DFT results

| crystal | symmetry | case | theory | volume [Å^3/atom] | measured |
|---|---|---|---|---|---|
| orthorhombic As<sub>3</sub>CsK | Fmmm | - | DFT-r2SCAN | 36.4 | - |
| cubic Mg<sub>7</sub>Pd<sub>3</sub> | Im-3m | - | SevenNet-l3i5 (machine-learned potential) | 20.2 | - |
| high-temperature GeS<sub>2</sub> | - | - | r²SCAN+rVV10 | 25.8 | volume = 25.78 Å³/atom (diffraction) |
| trigonal Be<sub>3</sub>Cd<sub>3</sub>SeTe<sub>5</sub> | P3m1 | - | DFT-PBEsol | 26.9 | - |
| K3Na2AuO2Te | P-4m2 | +2% biaxial strain in the (001) plane | DFT (LDA) | 25.7 | - |
| trigonal MgSe<sub>2</sub>Te<sub>4</sub>Zn<sub>5</sub> | P3m1 | biaxial ε<sub>∥</sub> = +2.4%, (0001) plane | DFT-PBEsol | 27.7 | - |
| Ba2Mg2Sb3 | C2/m | - | DFT-r2SCAN | 34.6 | - |
| Mg5Ag6Pb | Immm | - | r²SCAN+SOC | 18.8 | - |
| rhombohedral F<sub>6</sub>HgPt | R-3 | ε_[0001] = -1.6%, uniaxial | DFT-r2SCAN | 14.1 | - |
| monoclinic AcBa<sub>2</sub>I<sub>2</sub>LaO<sub>4</sub> | Cm | - | DFT-HSE06 | 27.1 | - |
| URuGa5 | P4/mmm | - | PET-OMat-S (machine-learned potential) | 18.3 | - |
| D019 SnV<sub>3</sub> | - | biaxial ε<sub>∥</sub> = -0.5%, (0001) plane | PET-MAD-S 1.6 (machine-learned potential) | 15.3 | unstrained SnV3 (P63/mmc): volume = 15.99 Å³/atom (diffraction) |
| tetragonal Al<sub>3</sub>Mo<sub>2</sub> | I4/mmm | - | MACE-MPA-0 (machine-learned potential) | 15.6 | - |
| tetragonal Ge<sub>3</sub>IrSr | I4mm | ε_[110] = +1.5%, uniaxial | MACE-MPA-0 (machine-learned potential) | 20.8 | - |
| beta-OPb | Pbcm | biaxial ε<sub>∥</sub> = +1.2%, (100) plane | rev-vdW-DF2 | 20.0 | unstrained OPb (Pbcm): volume = 19.08 Å³/atom (diffraction) |
| trigonal LuN<sub>2</sub>Y | P-3m1 | - | PET-MAD-S 1.6 (machine-learned potential) | 13.9 | - |